DFT results

DFT (r2SCAN) run on AlB2-type CrB2 [P6/mmm] finished: volume = 8 A^3/atom; vs expt.: volume = 7.82 Å³/atom (diffraction)
DFT (r2SCAN) run on NbRe [Pm-3m] finished: volume = 16 A^3/atom
DFT (r2SCAN) run on VMnB4 [#191] finished: volume = 8 A^3/atom
DFT (r2SCAN) run on GdIr6B3 [#174] finished: volume = 13 A^3/atom
vdW-DF-cx run on PoTe2 [#164] finished: volume = 33 A^3/atom
DFT (PBE) run on PrGa2 [#191], non-spin-polarized finished: volume = 23 A^3/atom; vs expt.: PrGa2 (P6/mmm): volume = 22.66 Å³/atom (diffraction)
r2SCAN+U+rVV10 run on Fe2TeO6 [#4] finished: volume = 11 A^3/atom; vs expt.: Fe2TeO6 (P42/mnm): volume = 10.69 Å³/atom (diffraction)
DFT (PBE) run on NbBeB [#194] finished: volume = 10 A^3/atom
r2SCAN+U run on Hg2NiWO6 [P-1] finished: volume = 15 A^3/atom
r2SCAN+U run on Li2CrO3 [P-1] finished: volume = 10 A^3/atom
DFT (r2SCAN) run on Dy2AlGe2 [P4/mbm] finished: volume = 21 A^3/atom; vs expt.: volume = 21.14 Å³/atom (295 K, diffraction)
DFT (PBE) run on LiMn5Ge2 [#122] finished: volume = 12 A^3/atom
r2SCAN+rVV10 run on Ge2Si7Cl [#166] finished: volume = 21 A^3/atom
r2SCAN+rVV10 run on Sc2ClF5 [Cmmm] finished: volume = 20 A^3/atom
DFT (r2SCAN) run on CsLu3O5 [#47] finished: volume = 17 A^3/atom
DFT (PBEsol) run on CrBe4Al [#160] finished: volume = 9 A^3/atom